ordered Zr₀.₅Ti₀.₅N (R3̄m, No. 166) ((0001) in-plane biaxial strain of +1.6%) was studied in revPBE, where its DOS within ~0.2 eV of EF equals 0.399 states/eV per atom.
Within DFT-LDA, La₂FeMnO₆ (Fm3̄m, No. 225) (remark: without LO-TO splitting) is found to have a top zone-centre optical mode of 660 cm⁻¹.
Within DFT (PBEsol), Ga5Al3P4As4 (R3m) (-1% biaxial strain in the (10-10) plane) is found to have a direction-averaged hole mass mh (harmonic mean) of 0.215 m0, a strain energy of 2.299 meV/atom and a mean in-plane normal stress in the tension-positive convention of -1.643 GPa.
As measured, Rh2P (Fm-3m) has a volume of 13.90 Å³/atom (diffraction). Within MACE-MPA-0 (machine-learned potential), antifluorite dirhodium phosphide is found to have a volume per atom of 14.0 Å³ per atom.
Within DFT (PBEsol), K2AgGaF6 (Fm-3m) is found to have a Hill-averaged shear modulus GH of 12.67 GPa, an aggregate Young's modulus Y (VRH) of 35.36 GPa, an elastic stiffness c11 of 91.99 GPa, an elastic stiffness c12 of 38.44 GPa, an elastic stiffness c44 of 7.27 GPa and an isotropic Poisson ratio (VRH) of 0.395.
CrTaO3F2 (Cmcm) was studied in PBE+U, where its enthalpy of formation equals -3.00 eV/atom.
HfW₂VO₈ (P4̄m2, No. 115) was studied in optB88-vdW, where its net spin moment equals 0.13 μ_B/atom.
Within PET-OMat-S (machine-learned potential), Ti₃Co₃SiGe₂ (P6̄2m, No. 189) is found to have a lowest zone-centre optic mode frequency (negative when imaginary) of 42.10 cm⁻¹.
As measured, AlSb (F-43m) has a volume of 28.86 Å³/atom (diffraction). wurtzite aluminum antimonide was studied in CHGNet 0.3.0+D3(BJ) (machine-learned potential), where its volume per atom equals 28.8 Å³ per atom.
RhCu₂Al₃ (Fmm2, No. 42) was studied in DFT (PBEsol), where its DOS within ~0.2 eV of EF equals 0.298 states/eV per atom.
Within SCAN, a sheet of CrCl3 is found to have a maximum local spin moment of 2.890 Bohr magnetons.
VSiC₂ (P3m1, No. 156) (at the lattice parameters of MoSiC₂) was studied in DFT (PBEsol), where its mean nearest-neighbour distance equals 1.926 angstrom and its mean distance d_avg of the 4 nearest atoms from the V site equals 1.987 angstrom.
Within PET-MAD-S 1.6 (machine-learned potential), cesium fluorosilicate (Cs₂SiF₆) (Fm3̄m, No. 225) (ε = +2% along [111], all other strain components zero) is found to have a strain energy of 0.723 meV/atom and a uniaxial stress (+ tensile, − compressive) of 0.607 GPa.
zincblende Sn₀.₅Ge₀.₅ was studied in GFN1-xTB (tight binding), where its volume per atom equals 28.3 Å³ per atom.
Within DFT (PBEsol), Zn₂Al₃ (C2/m, No. 12) ((100) in-plane biaxial strain of -1%) is found to have a DOS within ~0.2 eV of EF of 0.355 states/eV per atom, a strain energy of 1.121 meV/atom and a mean in-plane normal stress in the tension-positive convention of -1.192 GPa.
NaAg₄P₂ (R3̄m, No. 166) was studied in SevenNet-0 (machine-learned potential), where its elastic stiffness c44 equals 13.33 GPa.
Within PBE+D3, In₄PAs₂Sb (Pm, No. 6) is found to have a volume per atom of 29.4 Å³ per atom.
Within MACE-MPA-0 (machine-learned potential), CrFePtNi (Pmm2, No. 25) (biaxially strained by +1.5% in the (100) plane, cell otherwise fixed) is found to have a strain energy of 6.829 meV/atom and a mean in-plane normal stress in the tension-positive convention of 5.501 GPa.
In the lab, unstrained Fe2O3 (hexagonal, R-3c) shows a density of 5.24 g/cm³. In the lab, unstrained Fe2O3 (α, R-3c) shows a = 5.035, c = 13.749 Å (298 K). Within r2SCAN meta-GGA, alpha-iron(III) oxide ((0001) in-plane biaxial strain of +1.5%) is found to have a unit cell dimension a of 5.117 angstrom, a length of lattice vector c of 13.53 angstrom, a mass density of 5.185 g cm⁻³, a mean nearest-neighbour distance of 1.933 angstrom, a shortest center-to-vertex distance in the O coordination polyhedron of 1.933 angstrom and a maximum first-shell bond length around oxygen of 1.933 angstrom.
Within DFT (PBEsol), KCdSb (P4/nmm, No. 129) ((001) in-plane biaxial strain of -1%) (remark: doubtful: the k-mesh, or the interpolation on it, may be too coarse) is found to have a lowest zone-centre optic mode frequency (negative when imaginary) of 35.70 cm⁻¹.
NdOBr (Cmme) (+0.75% uniaxial strain along [100]) was studied in DFT (PBEsol) (remark: doubtful: the gap is so narrow that the bands may be inverted), where its direction-averaged hole mass mh (harmonic mean) equals 8.382 m0.
HfZrVTe₆ (P3m1, No. 156) (ε = +4.5% along [11̄00], all other strain components zero) was studied in PBE+D3(BJ), where its mean nearest-neighbour distance equals 2.823 angstrom, its shortest center-to-vertex distance in the Hf coordination polyhedron equals 2.863 angstrom and its maximum first-shell bond length around hafnium equals 2.894 angstrom.
As measured, V2O5 (Pmmn) at ambient pressure has a highest zone-centre phonon of 992 cm⁻¹ (Raman spectroscopy). Within PBE+D3(BJ), α-vanadium(V) oxide (Pmmn, No. 59) (at a pressure of 2 GPa) (remark: without LO-TO splitting) is found to have a top zone-centre optical mode of 1023 cm⁻¹.
Hg₂PI (R3m, No. 160) was studied in DFT (PBE), where its DOS within ~0.2 eV of EF equals 0.053 states/eV per atom.